{"compound": "Y2Ni2Si", "space_group": "Immm", "method": "DFT-r2SCAN", "elastic constant C11 [GPa]": 190, "elastic constant C12 [GPa]": 83.8, "elastic constant C13 [GPa]": 85.9, "elastic constant C22 [GPa]": 187, "elastic constant C23 [GPa]": 54.5, "elastic constant C33 [GPa]": 138}
{"compound": "GdNbO₄", "space_group": "C2/c", "method": "DFT-r2SCAN", "G [GPa]": 59.4, "elastic modulus [GPa]": 156, "transverse contraction ratio": 0.32, "mass per unit volume [g/cc]": 6.85, "modulus of hydrostatic compression [GPa]": 140, "universal anisotropic index": 0.79, "measured": "bulk modulus 164 GPa (powder, high-pressure X-ray diffraction)"}
{"compound": "LaTaRu", "space_group": "P4/nmm", "method": "DFT-r2SCAN", "density of states at the Fermi energy including spin-orbit interaction [per eV per atom]": 1.15, "cohesion energy calculated with SO coupling [eV atom⁻¹]": 6.05}
{"compound": "K3P2", "space_group": "C2/c", "method": "DFT-HSE06", "largest magnitude of the magnetisation integrated over one P-centred atomic sphere [μB]": 0.15}
{"compound": "CoNi₂CuAl₄", "space_group": "R3̄m", "method": "DFT-r2SCAN", "remark": "metallic, and in good metals electrons carry most of the heat", "bulk/shear modulus ratio": 1.73, "compressional wave velocity [km s⁻¹]": 6.91, "shear wave velocity [km s⁻¹]": 3.95, "average sound velocity [km s⁻¹]": 4.39, "Debye temperature [K]": 571, "minimum lattice thermal conductivity [W/m·K]": 1.6}
{"compound": "perovskite CuSeO₃", "space_group": "Pnma", "method": "DFT-r2SCAN", "conduction-band effective mass [m0]": 1.80}
{"compound": "AgAsS₂", "space_group": "P2₁", "method": "DFT-r2SCAN", "atomic volume [Å3/atom]": 21.6, "measured": "AgAsS2 (R-3): volume 21.44 Å³/atom (diffraction)"}
{"compound": "Cs₂PdBr₃Cl", "space_group": "Amm2", "method": "r2SCAN+rVV10", "atomic volume [Å3/atom]": 39.3}
{"compound": "Ba₂PdThO₆", "space_group": "Fm3̄m", "method": "DFT-r2SCAN", "E_hull [meV/atom]": 14, "E_coh per atom [eV atom⁻¹]": 5.77, "mass per unit volume [g/cc]": 7.64, "E_form (SOC) [eV atom⁻¹]": -2.666}
{"compound": "BaNiGa", "space_group": "P21/c", "method": "DFT-r2SCAN", "barium 5d density of states at the Fermi energy per eV per barium atom": 0.51, "nickel 3d density of states at the Fermi energy per eV per nickel atom": 0.53, "gallium 4s density of states at the Fermi energy per eV per gallium atom": 0.035, "gallium 4p density of states at the Fermi energy per eV per gallium atom": 0.72}
{"compound": "Cs₂NpI₄Cl₂", "space_group": "C2/m", "method": "r2SCAN+U", "net magnetic moment μ [μB/atom]": 0.00}
{"compound": "ZnRuSbO₆", "space_group": "P4₂nm", "method": "r2SCAN shifted to the HSE06 gap", "calculated blueshift of the absorption onset from the bandgap [eV]": 0.20, "absorption threshold for vertical transitions at α = 10 μm⁻¹ [eV]": 2.56, "α at 589 nm (direct transitions only) [per μm]": 2.2, "photovoltaic efficiency limit of a 0.5 μm film from direct optical transitions [%]": 19.2}
{"compound": "Pd3In2S2", "space_group": "R-3m", "method": "DFT-r2SCAN", "absorptive part ε2 of the interband dielectric function averaged from 800 to 2500 nm": 30}
{"compound": "Ba₂NiAgN", "space_group": "P4/mmm", "method": "DFT-r2SCAN", "volume-specific absorption cross-section σ_abs/V of a small sphere in H₂O (400–700 nm) [μm²/μm³]": 24, "volume-specific absorption cross-section σ_abs/V of a small sphere in H₂O (700–1350 nm) [μm²/μm³]": 10}
{"compound": "NiRu₂Ga₃", "space_group": "P4/mmm", "method": "DFT-r2SCAN", "L* value": 73, "redness (a*)": -3, "CIELAB yellow-blue coordinate b*": 3, "CIE 1976 a,b chroma": 4}
{"compound": "Nb₅Mn₄P₄", "space_group": "I4/m", "method": "DFT-r2SCAN", "Vzz(Mn) [×10²¹ V/m²]": 1.34, "manganese electric field gradient (EFG) asymmetry parameter": 0.27, "magnitude of e²qQ/h at the Mn site [MHz]": 10.7, "highest zero-field quadrupole resonance frequency of the Mn nuclei [MHz]": 3.16, "Vzz(P) [×10²¹ V/m²]": 1.66, "phosphorus electric field gradient (EFG) asymmetry parameter": 0.62}
{"compound": "Zn₂Ti₃O₈", "space_group": "R3̄m", "method": "DFT-HSE06", "calculated lowest direct bandgap [eV]": 3.80, "bandgap calculated with spin–orbit coupling (SOC) [eV]": 3.60}
{"compound": "rhombohedral Cr2S3", "space_group": "R-3", "method": "DFT-HSE06", "calculated lowest direct bandgap [eV]": 1.40, "measured": "band gap 0.98 eV (powder, UV-Vis absorption)"}
{"compound": "LaMnCoP₂", "space_group": "I4̄m2", "method": "DFT-r2SCAN", "Vzz(P) [×10²¹ V/m²]": -2.55, "phosphorus electric field gradient (EFG) asymmetry parameter": 0.22}
{"compound": "ZrPt₄In", "space_group": "Cmcm", "method": "DFT-r2SCAN", "zirconium 4d occupation number per atom": 2.8, "occupied Zr 4d band center relative to the Fermi level [eV]": -3.57, "platinum 5d occupation number per atom": 9.0, "occupied Pt 5d band center relative to the Fermi level [eV]": -3.46, "indium 5s occupation number per atom": 1.2, "occupied In 5s band center relative to the Fermi level [eV]": -5.69}
{"compound": "Zn₇Ga₁₂Al", "space_group": "R3̄", "method": "DFT-r2SCAN", "atomic volume [Å3/atom]": 17.6}
{"compound": "Rb₃SbH₂", "space_group": "P1̄", "method": "r2SCAN+rVV10", "mean atoms-in-molecules (AIM) charge on Rb [e]": 0.74, "mean atoms-in-molecules (AIM) charge on Sb [e]": -1.02, "mean atoms-in-molecules (AIM) charge on H [e]": -0.60}
{"compound": "NiHf2S4", "space_group": "Cm", "method": "r2SCAN shifted to the HSE06 gap", "calculated blueshift of the absorption onset from the bandgap [eV]": 0.24, "absorption threshold for vertical transitions at α = 10 μm⁻¹ [eV]": 1.79, "α at 589 nm (direct transitions only) [per μm]": 37, "photovoltaic efficiency limit of a 0.5 μm film from direct optical transitions [%]": 24.3}
{"compound": "NiPtZn₆", "space_group": "Fmmm", "method": "DFT-r2SCAN", "real permittivity ε′ at 633 nm": -12, "Im(ε) at 633 nm": 18}